Na2MgC2O6 (space group R-3), at 5 GPa by HSE06+D3(BJ)-ATM → computed band gap 6.56 eV
In2Te5 (space group I4/m), +0.75% uniaxial strain along [001] by PBEsol0 (remark: doubtful: the k-points may have missed a band edge, or a crossing of bands) → computed band gap 1.87 eV
Sn2PbBaO6 (space group Pmm2), under an applied pressure of 4 GPa by PBE+D3(BJ) → computed band gap 0.72 eV
ordered Mg0.5Zn0.5O (space group P4mm), uniaxial [001] strain of -1.5% by HSE06@PBE → computed band gap 3.91 eV [experiment: Mg0.5Zn0.5O (alloy): band gap = 4.5 eV (film, metastable solid solution)]
tin monocarbide (space group P6_3mc), under an applied pressure of 12 GPa by PBE+D3(BJ) → computed band gap 1.50 eV
hydrogen (space group Cmmm), +0.75% [010]/[100] shear strain by HSE06@PBE → computed band gap 9.81 eV [experiment: unstrained H2 (solid, P63/mmc): optical gap = 11.1 eV (solid hydrogen, absorption edge, approximate)]
NbP (space group P63mc) by PW91 → computed band gap 0.00 eV [experiment: NbP (I41md): band gap = 0 eV (a metal, no gap)]
Cu5Ni (space group C2/m), +1% equibiaxial strain in (001) by TPSS → computed band gap 0.00 eV
Bi2ZnCa2 (space group Ibam) by PBE+D3(BJ) → computed band gap 0.00 eV
MoTiS2Se2 (space group P3m1) by GFN1-xTB (tight binding) (remark: doubtful: it relaxed to a cell whose proportions differ from the given one's by over 8%) → computed band gap 0.11 eV
Al2GaInN4 (space group P3m1) by DFT (r2SCAN) → computed band gap 1.54 eV
Al4TeSeS2 (space group Pm) by rSCAN → computed band gap 1.90 eV
ZnPb2S3 (space group P3m1) by DFT (PBE) → computed band gap 0.96 eV
SnZrBa2O6 (space group Fm-3m) by PBE0@PBE → computed band gap 6.79 eV [experiment: BaZr0.5Sn0.5O3 (alloy, Pm-3m): band gap = 4.2 eV (UV-vis diffuse reflectance at room temperature)]
CuBiSrSe3 (space group Cmcm) by DFT (PBE) → computed band gap 1.11 eV
FeRbCl3 (space group P6_3/mmc), -2% equibiaxial strain in (0001) by HSEsol → computed band gap 2.89 eV